| crystal | space group | system | experimental value | method | result |
|---|---|---|---|---|---|
| sodium cuprate(III) (NaCuO2) | C2/m | - | - | r2SCAN | shear modulus 37 GPa; Young's modulus 96 GPa |
| ZrMn6Ga2Sn4 | P6/mmm | - | - | r2SCAN | shear modulus 57 GPa; Young's modulus 139 GPa |
| ScLiSi2O6 clinopyroxene | C2/c | - | - | r2SCAN | shear modulus 66 GPa; Young's modulus 166 GPa |
| CuBS2(110) slab | I-42d | - | - | r²SCAN+rVV10 | ionization potential 5.6 eV |
| Zr6CoBi2 | P-62m | pH: 7 | - | a Pourbaix diagram (r²SCAN, with tabulated energies of ions and oxides) | driving force to decompose in water at pH 7 and 0 V 3.54 eV per atom; share of its atoms other than O and H that dissolve or leave as gas at pH 7 and 0 V 11 %; volume of the solids with oxygen that it turns into at pH 7 and 0 V, over its own 1.1 |
| GaFe | Pmna | - | GaFe (R-3m): volume 13.33 Å³/atom (diffraction) | r2SCAN | volume 13 Å³ per atom |
| magnesium molybdate (MgMoO4) | P-1 | - | - | r²SCAN, harmonic | lowest optical phonon at Γ (negative if imaginary) by r2SCAN 119 cm⁻¹; highest phonon at Γ without the LO shift by r2SCAN 905 cm⁻¹; lowest phonon among the waves that double the cell (negative if imaginary) by r2SCAN 35 cm⁻¹; most imaginary phonon (negative, or 0 if there is none) by r2SCAN 0 cm⁻¹; top of the phonon spectrum by r2SCAN 928 cm⁻¹; mean phonon frequency by r2SCAN 408 cm⁻¹ |
| HfZr5N6 | C2/m | - | - | r2SCAN | density 8.30 g/cm³; energy above competing phases 27 meV/atom; cohesive energy 7.23 eV/atom; states at Fermi level 0.31 per eV per atom |
| In2CuPS2 | I-4m2 | - | - | AFQMC on cohesion (against r²SCAN) | correction by AFQMC to the cohesive energy 0.07 eV per atom |
| C16 copper dialuminide | - | - | volume 14.96 Å³/atom (diffraction) | r2SCAN | volume 14 Å³ per atom |
| copper germanate (CuGeO3) | P2_1/c | - | - | r²SCAN+U | largest atomic moment 0.71 μB; magnetisation 0.00 T; lead of parallel spins over the best other order -1 meV per magnetic atom |
| Pb2TeO5 | C2/c | - | - | r²SCAN+rVV10 | net moment 0.0 μB per atom |
| Mg2Ti5C3 | R-3m | - | - | r2SCAN | net moment 0.0 μB per atom |
| CuPt-ordered Ga0.5Al0.5As | - | - | - | AFQMC on the volume (with the RPA's size correction and r²SCAN+rVV10's curve) | volume by AFQMC 22.76 Å³ per atom; bulk modulus by AFQMC 79 GPa |
| W2Si | Fddd | - | - | PBEsol | density 15.32 g/cm³; energy above competing phases 23 meV/atom; states at Fermi level 0.42 per eV per atom |
| BaZnC2O6 | R-3 | - | - | r²SCAN+rVV10 | net moment 0.0 μB per atom |